First-principles data

Compound  Symmetry  Case  Functional  Remark  Result  observed
ZnSnSb2  I-42d  at 2 GPa  r²SCAN  -  calculated minimum direct band gap 0.374 eV  ZnSnSb2 (I-42d) at ambient pressure: band gap 0.4 eV
Ga2Al4AsPSb4  P3m1  -2.4% biaxial strain in the (0001) plane  GGA-PBE  -  perpendicular strain ε_⊥ along the (0001) normal 1.196 %  -
Ni3ISn2N  R3m  -  SevenNet-l3i5 (machine-learned potential)  doubtful: it relaxed to a cell whose proportions differ from the given one's by over 8%  E_form 0.04 eV atom⁻¹  -
TaW2N3  P-6m2  +2% biaxial strain in the (0001) plane, other dimensions held  GGA-PBE  -  electronic density of states near the Fermi level (within about 0.2 eV) 0.450 states/eV per atom; energy difference ΔE with respect to the unstrained lattice 19.31 meV/atom; mean in-plane stress σ_∥ (positive = tensile) 14.64 GPa  -
BaCaHfZrO6  I-4  +0.5% biaxial strain in the (100) plane  GGA-PBEsol  -  m_e* 1.24 mₑ  -
CoPtNi6  Pmm2  -  r²SCAN  doubtful: it includes the strain energy of another functional's geometry  E_form 0.00 eV atom⁻¹  -
dicobalt germanide  Pnma  -2% biaxial strain in the (010) plane  GGA-PBEsol  -  electronic density of states near the Fermi level (within about 0.4 eV) 1.034 states/eV per atom; spin polarization P close to the Fermi level -16.21 %; highest spin magnetic moment among all atomic sites 0.535 Bohr magnetons; mean in-plane stress σ_∥ (positive = tensile) -7.432 GPa  -
La8S  P-62m  -  GGA-PBEsol  -  electronic density of states near the Fermi level (within about 0.2 eV) 1.338 states/eV per atom  -
nickel tungstate  P2/c  -1.2% uniaxial strain along [001]  GGA-PBEsol  -  cell volume per atom 10.4 A^3/atom  unstrained NiWO4 (P2/c): volume 10.65 Å³/atom (diffraction)
KScNb2O6  P4/mmm  -  AM05  -  electronic density of states near the Fermi level (within about 0.2 eV) 0.507 states/eV per atom  -
Zn2SnSiO6  R3  +3% biaxial strain in the (11-20) plane, other dimensions held  DFT-LDA  -  harmonic average of the effective mass of holes over crystal directions 2.281 mₑ; energy difference ΔE with respect to the unstrained lattice 25.35 meV/atom; mean in-plane stress σ_∥ (positive = tensile) 13.00 GPa  -
cubic copper(I) sulfide  -  -  MS2  -  calculated E_gap 0.00 eV  Cu2S (P21/c): band gap 1.2 eV (p-type)
antimony telluride  R-3m  -1% biaxial strain in the (0001) plane  r2SCAN+rVV10  -  cell volume per atom 32.7 A^3/atom  unstrained Sb2Te3 (R-3m): volume 31.24 Å³/atom (diffraction)
Fe4Co3Pt  Im-3m  -  GGA-PBEsol  -  bulk modulus B 220 GPa  -
PdAu3  C2/m  +2.4% biaxial strain in the (100) plane, other dimensions held  SevenNet-l3i5 (machine-learned potential)  -  energy difference ΔE with respect to the unstrained lattice 16.89 meV/atom; mean in-plane stress σ_∥ (positive = tensile) 5.989 GPa  -
matlockite-type BaFBr  P4/nmm  -  GGA-PBEsol  -  crystal density 5.261 g/cc; mean nearest-neighbour distance 2.898 angstrom; lattice constant a 4.483 angstrom; c lattice constant 7.420 angstrom; average distance from the Ba site to its 4 nearest neighbors 2.660 angstrom  density 4.96 g/cm³ (tetragonal), a = 4.508 Å
lead selenide  Cmcm  on the lattice of PbS  HSEsol  doubtful  calculated E_gap 0.85 eV  unstrained PbSe (Fm-3m): band gap 0.28 eV (300 K)
Tl6SeO6  R-3  -  GGA-PBE  -  crystal density 9.230 g/cc; mean nearest-neighbour distance 2.164 angstrom; lattice constant a 9.627 angstrom; c lattice constant 9.423 angstrom; average distance from the Se site to its 6 nearest neighbors 1.866 angstrom  -
CoFeNi2  P4mm  +1% uniaxial strain along [001]  EAM (force field)  -  energy difference ΔE with respect to the unstrained lattice 0.213 meV/atom; σ_uniaxial (tensile > 0) 0.743 GPa  -
Sr2RuPbO6  P4/mmm  -  r²SCAN  doubtful  magnetic moment 0.28 μB per atom  -
rubidium auride  Pm-3m  on the lattice of CsAu  GGA-PBE  without LO-TO splitting  top zone-centre optical mode 44 cm-1  -
BaSr2Hf3O9  Cmmm  -  GGA-PBE  -  cell volume per atom 14.4 A^3/atom  -
silver sulfide bromide  R32  -  GGA-PBEsol  -  energy relative to the R3 phase 23.49 meV/atom  -
rhombohedral Sb2Se3  R-3m  -  PBE+D3(BJ)  -  cell volume per atom 26.2 A^3/atom  Sb2Se3 (Pnma): volume 26.92 Å³/atom (diffraction)
CoPt3SiGe3  Pm  -  DFT-LDA  -  electronic density of states near the Fermi level (within about 0.2 eV) 0.317 states/eV per atom  -
zirconium diselenide  P2_1/c  -  MACE-MPA-0 (machine-learned potential)  doubtful: it includes the strain energy of another functional's geometry  E_form -1.20 eV atom⁻¹  -
CsInMoWO8  P3m1  -  RPBE  -  E_form -1.99 eV atom⁻¹  -
H12CuSiN2O6  P-1  -  rev-vdW-DF2  doubtful  m_e* 3.72 mₑ  -
VTaHfC3  P3m1  -  PET-OMat-S (machine-learned potential)  -  E_form -0.69 eV atom⁻¹  -
SiSn  R-3m  -  PET-OMAD-S (machine-learned potential)  -  cell volume per atom 26.5 A^3/atom  -
ordered W0.25Mo0.75  P2/m  +3% biaxial strain in the (001) plane, other dimensions held  GGA-PBEsol  -  electronic density of states near the Fermi level (within about 0.2 eV) 0.590 states/eV per atom; energy difference ΔE with respect to the unstrained lattice 52.32 meV/atom; mean in-plane stress σ_∥ (positive = tensile) 17.16 GPa  -
V2TaNbO8  C222  -3% biaxial strain in the (001) plane  GGA-PBE  -  highest spin magnetic moment among all atomic sites 1.730 Bohr magnetons; energy difference ΔE with respect to the unstrained lattice 13.54 meV/atom; mean in-plane stress σ_∥ (positive = tensile) -5.380 GPa  -